## MgNb2O6 in P42/mnm, -1% biaxial strain in the (001) plane
MACE-MPA-0 (machine-learned potential) results
atomic volume: 11.7 Å³/atom
measured: unstrained MgNb2O6 (Pbcn): volume 11.31 Å³/atom (diffraction)

## PtInAl in F-43m, +3.6% biaxial strain in the (001) plane
DFT-PBE results
atomic volume: 20.7 Å³/atom

## Zn3Al5 in P2/m
DFT-r2SCAN results
atomic volume: 15.5 Å³/atom

## Si<sub>4</sub>TaTi<sub>2</sub>Zr in Pmm2
PET-OMat-S (machine-learned potential) results
atomic volume: 16.0 Å³/atom